Simulation summary

Formula & Space group & System & experimental value & Functional & V/N [Å^3/atom] \\
\hline
PtMgIn & F-43m & - & - & PBEsol & 20.8 \\
Ca2IrO3 & Immm & - & - & SevenNet-0 (machine-learned potential) & 13.7 \\
TaMoN2 & Pmma & - & - & optB86b-vdW & 10.4 \\
BeCdGe2P4 & I-4 & - & - & LDA & 19.1 \\
AsNS2F6 & C2/m & external pressure of 0.5 GPa & - & HSE06+D3(BJ) & 15.5 \\
Sr2CdTeO6 & Fm-3m & - & - & MACE-MPA-0 (machine-learned potential) & 14.5 \\
TeO2 & P42/mbc & - & TeO2 (P41212): volume = 14.70 Å³/atom (diffraction) & r2SCAN+D3(BJ) & 16.2 \\
TiSi & P63/mmc & - & - & HISS & 14.5 \\
WPt5 & P-62m & external pressure of 1.5 GPa & - & r2SCAN+SOC & 15.2 \\
Ti2SnN & R-3m & - & - & r²SCAN & 14.7 \\
ordered Mg0.2Zn0.8Te & I-4 & - & - & PET-OMAD-S (machine-learned potential) & 29.0 \\
FeSi-type PdAl & - & (001) in-plane biaxial strain of +1% & - & r²SCAN & 14.6 \\
ZrGeO4 & Cmmm & [100] axis strained uniaxially by -0.75% & unstrained ZrGeO4 (I41/a): volume = 10.41 Å³/atom (diffraction) & SevenNet-l3i5 (machine-learned potential) & 11.5 \\
ZnIn4N4S & R3m & (0001) in-plane biaxial strain of +2% & - & r²SCAN & 16.7 \\
CdAl2S4 & P-42m & - & CdAl2S4 (I-4): volume = 22.82 Å³/atom (diffraction) & PBEsol & 22.0 \\
Cd3HgTe4 & Amm2 & - & - & r²SCAN & 37.2 \\